DFT results

When ordered Mg0.25Zn0.75Te (I-42m) ([110] axis strained uniaxially by -0.8%) is calculated with PBEsol, the lattice parameter a is 6.142 Å, the lattice constant c is 12.37 Å, the ρ_calc is 5.201 g/cm^3, the average nearest-neighbour interatomic distance is 2.646 Å, the shortest bond length from Te to its first coordination sphere is 2.626 Å and the first-shell Te bond distance (max.) is 2.767 Å.

We ran PBE on Mg7MnAs4 (P-42m) (at 2 GPa) and found that its lattice parameter a is 6.223 Å, its lattice constant c is 6.808 Å, its ρ_calc is 3.305 g/cm^3, its average nearest-neighbour interatomic distance is 2.602 Å, its shortest bond length from Mn to its first coordination sphere is 2.463 Å and its first-shell Mn bond distance (max.) is 2.463 Å.

When WVO4 (P2/m) (-0.75% uniaxial strain along [001]) is calculated with PBE, the lattice parameter a is 4.778 Å, the unit cell dimension b is 2.859 Å, the lattice constant c is 4.734 Å, the ρ_calc is 7.676 g/cm^3, the average nearest-neighbour interatomic distance is 1.965 Å and the shortest bond length from V to its first coordination sphere is 1.980 Å.

We ran PBE on TiMo2 (Fmmm) ([010] axis strained uniaxially by -2%) and found that its lattice parameter a is 3.168 Å, its unit cell dimension b is 4.478 Å, its lattice constant c is 13.37 Å, its ρ_calc is 8.395 g/cm^3, its average nearest-neighbour interatomic distance is 2.719 Å and its shortest bond length from Ti to its first coordination sphere is 2.743 Å.

We ran PBEsol on MgSc2V2Cd (Cmmm) and found that its lattice parameter a is 3.790 Å, its unit cell dimension b is 14.00 Å, its lattice constant c is 4.213 Å, its ρ_calc is 4.881 g/cm^3, its average nearest-neighbour interatomic distance is 2.742 Å and its shortest bond length from V to its first coordination sphere is 2.545 Å.

When InGaSeTe (R3m) is calculated with PBE+D3(BJ), the lattice parameter a is 4.060 Å, the lattice constant c is 24.85 Å, the ρ_calc is 5.491 g/cm^3 and the average nearest-neighbour interatomic distance is 2.647 Å.

When CuFePCl (Pmm2) is calculated with PBE+D3(BJ), the lattice parameter a is 3.438 Å, the unit cell dimension b is 3.865 Å, the lattice constant c is 5.304 Å, the ρ_calc is 4.377 g/cm^3 and the average nearest-neighbour interatomic distance is 2.295 Å.

When Ag6InSn (P4/mmm) is calculated with r2SCAN, the lattice parameter a is 5.905 Å, the lattice constant c is 4.271 Å, the ρ_calc is 9.820 g/cm^3, the average nearest-neighbour interatomic distance is 2.941 Å, the shortest bond length from Ag to its first coordination sphere is 2.929 Å and the first-shell Ag bond distance (max.) is 2.998 Å.

When ordered Mg0.25Zn0.75O (Cm) ((100) in-plane biaxial strain of -1.5%) is calculated with PBE, the lattice parameter a is 22.05 Å, the unit cell dimension b is 3.242 Å, the lattice constant c is 5.591 Å, the ρ_calc is 4.884 g/cm^3, the average nearest-neighbour interatomic distance is 1.981 Å and the shortest bond length from O to its first coordination sphere is 1.965 Å.

We ran PBE on Fe2Co2PdPtMnNi (R3m) and found that its lattice parameter a is 2.701 Å, its lattice constant c is 49.35 Å, its ρ_calc is 10.30 g/cm^3, its average nearest-neighbour interatomic distance is 2.522 Å, its shortest bond length from Pd to its first coordination sphere is 2.671 Å and its first-shell Pd bond distance (max.) is 2.716 Å.

When PdCu3 (Pm-3m) is measured, a = 3.65 Å (L1_2). When L12 PdCu3 is calculated with PBEsol, the lattice parameter a is 3.656 Å, the ρ_calc is 10.09 g/cm^3, the average nearest-neighbour interatomic distance is 2.585 Å, the shortest bond length from Pd to its first coordination sphere is 2.585 Å and the first-shell Pd bond distance (max.) is 2.585 Å.

In experiments on BiFeO3 (R3c) at ambient pressure, the density is 8.37 g/cm³. In experiments on BiFeO3 (rhombohedral R3c) at ambient pressure, a = 5.58, c = 13.874 Å (powder, XRD Rietveld). We ran r2SCAN on alpha-bismuth ferrite (at 2 GPa) and found that its lattice parameter a is 5.553 Å, its lattice constant c is 13.71 Å, its ρ_calc is 8.513 g/cm^3, its average nearest-neighbour interatomic distance is 2.014 Å, its shortest bond length from Bi to its first coordination sphere is 2.297 Å and its first-shell Bi bond distance (max.) is 2.468 Å.

In the lab, Sr2AlTaO6 (Fm-3m) shows a = 7.795 Å (polycrystal). When cubic double perovskite strontium aluminum tantalate is calculated with PBEsol, the lattice parameter a is 7.758 Å, the ρ_calc is 6.817 g/cm^3 and the average nearest-neighbour interatomic distance is 2.080 Å.

We ran r2SCAN on YSc2InN4 (P2/m) ((001) in-plane biaxial strain of +1.2%) and found that its lattice parameter a is 5.733 Å, its unit cell dimension b is 3.336 Å, its lattice constant c is 5.705 Å, its ρ_calc is 5.667 g/cm^3, its average nearest-neighbour interatomic distance is 2.306 Å and its shortest bond length from Y to its first coordination sphere is 2.384 Å.

Measurements on unstrained Si3N4 (α, P31c) find a = 7.818, c = 5.591 Å (single crystal, X-ray diffraction) and a density of 3.2 g/cm³ (ceramic, hot pressed). We ran PBE on alpha-silicon nitride ((0001) in-plane biaxial strain of -0.75%) and found that its lattice parameter a is 7.751 Å, its lattice constant c is 5.684 Å, its ρ_calc is 3.151 g/cm^3, its average nearest-neighbour interatomic distance is 1.734 Å, its shortest bond length from Si to its first coordination sphere is 1.729 Å and its first-shell Si bond distance (max.) is 1.757 Å.

We ran PBE on CoWP (Pnma) and found that its lattice parameter a is 5.792 Å, its unit cell dimension b is 3.753 Å and its lattice constant c is 6.743 Å.